Computed values

Task: estimate the r2SCAN+rVV10 result for Co substituting for Zn (5-fold site) in Sr2Au4AgZn3 (space group C222) (1 in 9) (remark: doubtful: it includes the strain energy of another functional's geometry).
Answer: substitution energy 1.35 eV

Q: What does r2SCAN+SOC give for a monoclinic Bi4Ti(0 0 1) slab (space group No. 15) (film thickness 9.0 Å)?
A: The density of states within about 0.2 eV of the Fermi level is 0.621 states/eV per atom.

Task: estimate the MS0 result for platinum replacing calcium (PtCa) in K2NiF4-type C2S (site fraction 1/10).
Answer: net spin moment of the cell 2 μB and largest spin moment on one atom 1.300 μB

Q: What does DFT-r2SCAN give for monoclinic Nb3Ni5Sb5 (space group No. 5)?
A: The volume is 19.6 Å³/atom.

Q: What does DFT (LDA) give for a neutral native silicon interstitial (Si_{i}) in tetragonal CaSi3Zn4 (space group No. 123) (32-atom cell, μi = μi(pure element)) (remark: doubtful: it includes the strain energy of another functional's geometry)?
A: The formation energy is 1.61 eV.

Q: What does DFT-PBEsol give for a neutral Cs vacancy (site 1 of 2) in Cs2SeS2 (space group Cmc21) (40-atom cell)?
A: The net spin moment of the cell is 0.997 μB and the largest spin moment on one atom is 0.089 μB.

Task: estimate the DFT-r2SCAN result for a neutral nickel vacancy (VNi) in monoclinic NiPd3Si4 (space group No. 6) (32-atom host supercell).
Answer: density of states within about 0.4 eV of the Fermi level 0.271 states/eV per atom

Task: estimate the DFT (LDA) result for a tetragonal Ag4Sn(1 0 1) slab (space group No. 87) (film thickness 3.5 Å).
Answer: theoretical band gap 0.00 eV

Task: estimate the DFT-HSE06 result for a hexagonal AsAuN2Ti4(11-20) slab (space group No. 187) (film thickness 7.7 Å).
Answer: theoretical band gap 0.00 eV

Task: estimate the DFT (LDA) result for tetragonal TiV5W2 (space group No. 139).
Answer: density of states within about 0.4 eV of the Fermi level 1.421 states/eV per atom

Q: What does DFT-r2SCAN give for a tetragonal GaPtZr4(1 0 1) slab (space group No. 124) (film thickness 6.3 Å)?
A: The work function is 3.70 eV.

Task: estimate the MACE-MPA-0 (machine-learned potential) result for a neutral V vacancy (next to 4 Al, 2 Co and 8 V) in V2CoAl (space group I4/mmm) (32-atom cell, from the pure elements).
Answer: formation energy 2.14 eV

Task: estimate the HSE06+D3(BJ) result for a nanosheet of diindium pentatelluride(II) (layer number N = 1).
Answer: ionization energy 5.55 eV

When HgCr2O4 (Fd-3m) is measured, the ordered moment is 1.74 μB (for Cr, assuming a single magnetic phase, at a low temperature, by neutron diffraction, on a polycrystal).
Q: What does vdW-DF-cx give for cubic mercury chromite (space group No. 227)?
A: The largest spin moment on one atom is 2.852 μB.

Q: What does r2SCAN+SOC give for a neutral carbon vacancy (Vac_{C}) (next to 6 Ti) in rhombohedral C4MoTi6V (space group No. 160) (24-atom cell, μi = μi(pure element)) (remark: doubtful: it includes the strain energy of another functional's geometry)?
A: The formation energy is 2.87 eV.

Q: What does DFT-PBEsol give for a cementite-type CCr3(0 1 0) slab (film thickness 9.9 Å)?
A: The theoretical band gap is 0.00 eV.

Task: estimate the DFT-PBEsol result for tetragonal Ca2CdGe2Hg (space group No. 115).
Answer: density of states within about 0.4 eV of the Fermi level 0.299 states/eV per atom and energy of mixing from CaHgGe and CaCdGe in the P4/nmm structure -4.587 meV/atom

Q: What does PET-MAD-S 1.6 (machine-learned potential) give for tin replacing silicon (SnSi) in tetragonal Fe2GeLa2Si (space group No. 99) (site fraction 1/4)?
A: The substitution energy is 0.83 eV.

Q: What does DFT-r2SCAN give for neutral scandium on the indium site (ScIn) in tetragonal InSc (space group No. 123) (32-atom host supercell)?
A: The mean outward shift of the defect site's first shell of neighbours is -0.004 Å and the largest shift of a host atom is 0.094 Å.

Q: What does DFT-r2SCAN give for a tetragonal C4Hf5N(1 0 0) slab (space group No. 87) (film thickness 10.9 Å)?
A: The density of states within about 0.2 eV of the Fermi level is 0.122 states/eV per atom.

Q: What does MVS give for iodine replacing selenium (ISe) (site 1 of 8) in triclinic Hf3S2Se8Ta2 (space group No. 1) (site fraction 1/16)?
A: The density of states within about 0.4 eV of the Fermi level is 0.206 states/eV per atom.

Q: What does DFT-HSE06 give for a rhombohedral Ge5S2Se2Te(11-20) slab (space group No. 160) (film thickness 3.9 Å)?
A: The ionization energy is 5.30 eV.

Task: estimate the optPBE-vdW result for a neutral cobalt vacancy (VCo) (11-fold site) in hexagonal Co12Hf2Si7 (space group No. 174) (42-atom host supercell) (remark: doubtful: the moment doesn't fit the electron count, so bands are partly filled on this k-mesh).
Answer: theoretical gap between filled and empty levels 0.000 eV

Task: estimate the r2SCAN+D3(BJ) result for molybdenum replacing tantalum (MoTa) in 2H-tantalum(IV) sulfide (site fraction 1/8).
Answer: substitution energy 0.67 eV